Crystal	Symmetry	experiment	Method	Result
double perovskite Sr2CoTeO6	-	ordered moment = 2.15 μB (for Co, at 2.9 K, by neutron diffraction, on a powder)	r²SCAN+U	largest sphere-integrated spin magnetic moment 2.61 μB; total energy of the lowest non-AM ordering minus that of the lowest AM ordering -1.1 meV per magnetic atom
Mn2Fe3	C2/c	-	DFT (r2SCAN)	Mn 3d PDOS at E_F (states/eV/Mn atom) 0.32; Fe 3d PDOS at E_F (states/eV/Fe atom) 0.54
Rb3Mn2Cl2F5	I4/mmm	-	r²SCAN+U	n(F 2p) per atom summed over filled states 5.8; mean energy of the filled fluorine 2p states measured from the valence band edge -3.51 eV
C5H4BrClCuN	P2_1/c	volume = 13.63 Å³/atom (298 K, diffraction)	r²SCAN+rVV10	atomic volume 12.8 A^3/atom